First-principles data

orthorhombic CuMgGeO4 (Imma) by r²SCAN+U -> E_form -1.93 eV per atom
tetragonal LaCu2Sn2 (P4/nmm) by r2SCAN -> E_form -0.50 eV per atom
LaZn3Al (I4mm) by r2SCAN -> E_form -0.42 eV per atom
Mo2Mn4Al3C3 (C2/c) by r2SCAN -> E_form -0.16 eV per atom
orthorhombic CuAu5 (Amm2) by r2SCAN -> E_form 0.01 eV per atom
orthorhombic potassium formate (KHCO2) (Cmcm) by r2SCAN -> E_form -1.38 eV per atom; vs experimental value: formation enthalpy = -679.7 kJ/mol (298.15 K, critically evaluated thermochemical data)
Ta2Ni3B2 (Cmmm) by r2SCAN -> E_form -0.48 eV per atom
orthorhombic K2NiCl3F (Immm) by r²SCAN+U -> E_form -1.98 eV per atom
triclinic C5H11NO5S (P-1) by r²SCAN+rVV10 -> E_form -0.48 eV per atom
tetragonal V2MnRh9 (P4/mmm) by r2SCAN -> E_form -0.36 eV per atom
monoclinic Pd5Au (C2/m) by r2SCAN -> E_form -0.03 eV per atom
monoclinic Mo4Al17 (C2/c) by r2SCAN -> E_form -0.28 eV per atom
monoclinic Ta2NiSe6 (C2/m) by r²SCAN+rVV10 -> E_form -0.76 eV per atom
orthorhombic LaMn5Si3 (Cmcm) by r2SCAN -> E_form -0.41 eV per atom
monoclinic PdAg2Ga8 (C2/m) by r2SCAN -> E_form -0.06 eV per atom
monoclinic Tl2HgBr2 (P2_1/m) by r²SCAN+rVV10 -> E_form -0.68 eV per atom